[MACE-MPA-0 (machine-learned potential)] ordered Zr0.5Ti0.5Ge in Pmma, orthorhombic, -1% equibiaxial strain in (001) (remark: doubtful): volume = 17.6 Å³/atom
[revPBE] LiTaO3 in R-3c: volume = 11.1 Å³/atom [expt.: LiTaO3 (R3c): volume 10.56 Å³/atom (diffraction)]
[r²SCAN] Ba3HfTi2O9 in Cmm2: volume = 13.5 Å³/atom
[LDA] CuBiH4 in Cmmm, orthorhombic: volume = 10.6 Å³/atom
[PW91] InGaAlSb3 in P3m1, trigonal: volume = 32.6 Å³/atom
[GGA-PBE] Ba2SnTiO6 in Amm2: volume = 14.2 Å³/atom
[GGA-PBE] TiTa2NbC4 in Cm: volume = 11.0 Å³/atom
[SevenNet-0 (machine-learned potential)] ScYO3 in P3m1, trigonal, at 10 gigapascals: volume = 11.9 Å³/atom
[r²SCAN] Zr2Ti2NbN5 in Immm, orthorhombic, +3% equibiaxial strain in (100): volume = 11.3 Å³/atom
[MACE-MPA-0 (machine-learned potential)] Ga4C in R-3m, rhombohedral, +1% equibiaxial strain in (0001): volume = 19.7 Å³/atom
[MACE-MPA-0 (machine-learned potential)] HfZr2SnSe8 in I-4: volume = 24.6 Å³/atom
[PET-OMat-S (machine-learned potential)] Cd2STe in R3m: volume = 31.0 Å³/atom
[GGA-PBEsol] Sr2WReO6 in Fm-3m: volume = 12.5 Å³/atom
[GGA-PBE] HfNb7C2N6 in Pmm2, orthorhombic, at 10 gigapascals: volume = 10.7 Å³/atom
[GGA-PBEsol] wurtzite ZnTe in P63mc: volume = 27.8 Å³/atom [expt.: volume 27.59 Å³/atom (diffraction)]
[GGA-PBEsol] ordered Ta0.25Nb0.75N in Imm2, orthorhombic: volume = 10.4 Å³/atom